DFT results

OsSbTe [No. 14] by HSE06 hybrid DFT -> theoretical band gap 1.45 eV
RbAuBr$_4$ (rubidium tetrabromoaurate) [No. 14] by HSE06 hybrid DFT -> theoretical band gap 2.45 eV
KIr$_2$S$_4$ [No. 10], spin-restricted by GGA-PBE -> theoretical band gap 0.00 eV
KBaMoF6 [Cmcm] by GGA-PBE -> theoretical band gap 1.42 eV
LiCaAlF$_6$ (LiCAF) [No. 149] by HSE06 hybrid DFT -> theoretical band gap 9.91 eV; vs experiment: LiCaAlF6 (P-31c): optical gap 11.07 eV (VUV absorption edge at 112 nm)
Mg2SiO4 [Fd-3m] by GGA-PBE -> theoretical band gap 4.77 eV; vs experiment: Mg2SiO4 (forsterite, Pnma): band gap 8.8 eV (298 K, approximate value)
Na$_2$PtP [No. 63] by r2SCAN meta-GGA -> theoretical band gap 0.00 eV
anti-K2NiF4-type Ba$_4$As$_2$O by an optimally tuned hybrid with spin-orbit coupling -> theoretical band gap 1.37 eV
AlSiCN [No. 156] by HSEsol -> theoretical band gap 4.33 eV
Cs$_2$ZnSn [No. 51] by HSE06 hybrid DFT -> theoretical band gap 0.18 eV
thiogallate-type cadmium aluminum selenide by an optimally tuned hybrid with spin-orbit coupling -> theoretical band gap 3.66 eV; vs experiment: band gap 3.08 eV (13 K, optical energy gap)
K$_4$CdP$_2$ [No. 166] by HSE06 hybrid DFT -> theoretical band gap 1.44 eV